Calculated properties

CaZnSSe (P63mc)
functional: hybrid DFT (HSE06)
theoretical bandgap: 2.6 eV

SnSe2 (tin diselenide) (P-3m1, trigonal), lattice fixed to that of SnS2
functional: hybrid DFT (HSE06)
theoretical bandgap: 1.0 eV
observed: unstrained SnSe2 (trigonal, P-3m1): band gap = 0.97 eV

Ni3In (P63/mmc), at 4 GPa
functional: PBEsol+DMFT
theoretical bandgap: 0.0 eV
observed: Ni3In (P63/mmc) at ambient pressure: band gap = 0 eV (a metal, no gap)

IrAl2 (Fm-3m, cubic), under uniaxial strain of +2% in the [111] direction
functional: hybrid DFT (HSE06)
theoretical bandgap: 0.0 eV

MgHgZnTe3 (Imm2, orthorhombic), sheared by +5.4% between the [010] and [001] axes
functional: MS-B86bl
theoretical bandgap: 0.8 eV

B5AlN4P2 (R3, rhombohedral), ε_biax = +0.5% in the (0001) plane
functional: PBE0
theoretical bandgap: 4.1 eV

Cs2RhI5 (P4/mmm, tetragonal)
functional: revTPSS
theoretical bandgap: 0.0 eV

Ba2AlGeP (P2_1/m, monoclinic)
functional: DFT (r2SCAN)
theoretical bandgap: 0.4 eV

CBr2Se4 (Pna2_1, orthorhombic), under uniaxial strain of +1.5% in the [010] direction
functional: HSE06+D3
theoretical bandgap: 2.5 eV

SnHgS2 (P3m1, trigonal)
functional: HSE12
theoretical bandgap: 0.7 eV

MgZnHg4Se6 (Cm, monoclinic)
functional: r²SCANh
theoretical bandgap: 0.8 eV

ordered Rb1.5Na0.5AuBi (Pm, monoclinic)
functional: r²SCANh
theoretical bandgap: 1.3 eV